Calculated properties

(010)-oriented orthorhombic GePtTe surface [Pca21], 12.6-Å-thick slab | rev-vdW-DF2 (remark: doubtful) | WF 5.08 eV
tetragonal Ba2GaIrN [P4/mmm], Sr at the Ba position, 1 in every 12 substituted | r2SCAN+SOC | substitution energy E_sub 0.01 eV
(010)-oriented monoclinic Ba5Bi2O2 surface [C2/m], 5.5-Å-thick slab | r2SCAN+D3(BJ)-ATM (remark: doubtful: the gap is so narrow that the bands may be crossed or inverted) | theoretical min. direct gap 0.060 eV
Zr5Te4 [I4/m] | r2SCAN+SOC | DOS near EF (about ±0.2 eV) 0.591 states/eV per atom
(11-20)-oriented trigonal Al6Cu3Ir surface [P3m1], 4.1-Å-thick slab | PET-OMAD-S (machine-learned potential) | surface energy per unit area 1.40 J/m^2
monoclinic ordered AlAs0.5Sb0.5 [Pm], Si at the Al position (site 1 of 6), 1 in every 12 substituted | r2SCAN+D4 | theoretical max. energy gap near EF 0.573 eV | theoretical E_gap (HOMO-LUMO) 0.000 eV
(001)-oriented monoclinic Ge4Ni3 surface [C2/m], 4.7-Å-thick slab | HISS | WF 4.64 eV
cubic Cu3S4Ti [P-43m], Se at the S position, 1 in every 16 substituted | DFT-HSE06 | DOS near EF (about ±0.4 eV) 0.597 states/eV per atom
Y3ZnGa3Ge2 [P31m], neutral Y vacancy, 27-atom cell, from the pure elements | SevenNet-l3i5 (machine-learned potential) | defect formation energy 2.44 eV
tetragonal CoCu2O2Se2Sr2 [I4/mmm], Mn at the Cu position, 1 in every 8 substituted | DFT-PBEsol | unit-cell parameter a 3.871 Å | lattice constant c 19.52 Å | ⟨d⟩ from the doped site to its 8 NNs 2.635 Å | change in average atomic volume 1.535 %
(11-20)-oriented trigonal AlIn2N3 surface [P-3m1], 7.9-Å-thick slab | DFT-r2SCAN | average distance from each atom to its closest neighbor 2.114 Å | slab thickness between the outermost nuclei 6.527 Å | min. internuclear distance 1.906 Å
Au4ZnHgGe2S8 [Pm] | DFT-PBEsol | volume 21.5 A^3/atom
(0001)-oriented trigonal Mo3Nb4V2 surface [P-3m1], 16.3-Å-thick slab | r2SCAN+SOC | DOS near EF (about ±0.2 eV) 0.893 states/eV per atom
monoclinic ordered NiSe1.5S0.5 [C2/m], nanosheet, layer count 1 | rVV10 | E_vac − E_VBM 5.20 eV
tetragonal CaGeO3 [I4/mcm] | DFT-PBEsol | formation enthalpy -2.35 eV atom⁻¹ [observed: CaGeO3 (P-1): formation enthalpy = -1280 kJ/mol (298 K, thermochemical tables)]
Y5Al3C4 [P4/mbm], B substituting for C (next to 2 Al), 6.25% B | DFT-HSE06 | DOS near EF (about ±0.4 eV) 0.214 states/eV per atom